Simulation summary

In6N2P3Sb (Pm) was studied in r²SCAN, where its volume equals 23.1 Å³/atom. PbHOBr (P63mc) was studied in GGA-PBEsol, where its hole mass (harmonic mean over directions) equals 1.718 m_e, its shear modulus (Hill average) equals 11.97 GPa, its Young's modulus (Hill average) equals 32.74 GPa, its elastic constant C11 equals 56.23 GPa and its elastic constant C12 equals 35.65 GPa. Y2CuGe6 (Amm2) (+2% uniaxial strain along [010]) was studied in r²SCAN, where its volume equals 19.6 Å³/atom. Within HSE06, Tl2Ga2SeTe3 (Fmm2) is found to have a computed band gap of 0.71 eV. C54 TiGe2 (Fddd) (+0.5% biaxial strain in the (010) plane) was studied in rVV10+SOC, where its density of states within about 0.2 eV of the Fermi level equals 0.399 states/eV per atom, its energy relative to the unstrained cell equals 0.770 meV/atom and its mean in-plane stress, positive in tension equals 1.489 GPa. Within r²SCAN+SOC, FeIr6Cu (P4/mmm) is found to have a density of states within about 0.2 eV of the Fermi level of 1.020 states/eV per atom, a largest spin moment on one atom of 3.149 μB and a largest orbital moment on one atom, in size of 0.092 μB. Sc4S3 (R-3m) was studied in rev-vdW-DF2, where its density of states within about 0.2 eV of the Fermi level equals 0.600 states/eV per atom. Within HSE06, YTiGe (P4/nmm) is found to have an elastic constant C33 of 146.4 GPa, an elastic constant C44 of 62.62 GPa, a Poisson's ratio (Hill average) of 0.248, a longitudinal speed of sound in a polycrystal of 5.528 km/s, a transverse speed of sound in a polycrystal of 3.201 km/s and an elastic Debye temperature of 384.0 K. MnS6F2 (C2/m) (spins alternating (010) planes) was studied in HSE06, where its magnetic moment equals 0.00 μB/atom. LiCoCl3 (Cmc2_1) (ferromagnetic) was studied in LDA, where its largest spin moment on one atom equals 2.316 μB. A sheet of GeBiSbS4 was studied in optB88-vdW, where its hole mass (harmonic mean over directions) equals 0.916 m_e. Nb2CoAl3 (R-3m) was studied in SevenNet-l3i5 (machine-learned potential), where its lowest optical phonon at the zone centre (negative if imaginary) equals 100.5 cm⁻¹. Within r²SCAN, Cs2LaRuO6 (Fm-3m) is found to have a formation energy of -1.89 eV/atom. Within r²SCAN+rVV10, Pb7SiC4 (P3m1) (under 4 GPa pressure) is found to have a lattice constant a of 3.529 Å, a lattice constant c of 24.68 Å, a density of 9.522 g/cm³, a mean distance to the nearest neighbour of 2.158 Å, a shortest distance from C to its first shell of neighbours of 1.316 Å and a longest distance from C to its first shell of neighbours of 2.262 Å. Co2AgSb4 (R-3m) was studied in HSE06, where its computed band gap equals 0.00 eV. C12H8N2O4 (P-1) (under 1 GPa pressure) was studied in LDA (remark: doubtful), where its hole mass (harmonic mean over directions) equals 5.110 m_e. Within rMGGAC, CdAl4As2P2S (Pm) ((001) biaxial strain, ε = +1.5%) is found to have a computed band gap of 2.20 eV. Be2Zn5S7 (R3m) ((0001) biaxial strain, ε = +2%) was studied in r²SCAN, where its electron effective mass equals 0.26 m_e. K2LaRuO6 (Fm-3m) was studied in WC, where its density of states within about 0.2 eV of the Fermi level equals 0.450 states/eV per atom. Within rVV10, In4SSeTe4 (Cm) (in the Sb4SSeTe4 lattice) is found to have a density of states within about 0.2 eV of the Fermi level of 0.197 states/eV per atom. Within PBEsol+DMFT, CoCu3 (Pmmn) (remark: not the ground state) is found to have a computed band gap of 0.00 eV. U3O8 (Cmmm) ((010) biaxial strain, ε = +2.25%) was studied in WC (remark: doubtful), where its computed band gap equals 0.00 eV. Experiment gives U3O8 (Amm2) a band gap of 1.89 eV (film, UV-vis spectroscopy). CrPdAu6 (C2/m) was studied in r²SCAN, where its density equals 16.41 g/cm³, its mean distance to the nearest neighbour equals 2.865 Å, its lattice constant a equals 9.058 Å, its lattice constant b equals 4.103 Å, its lattice constant c equals 8.188 Å and its β of the conventional cell equals 117.0 °. Within HSEsol, Sc2ZrO (P6_3/mmc) is found to have a density of states within about 0.2 eV of the Fermi level of 0.592 states/eV per atom.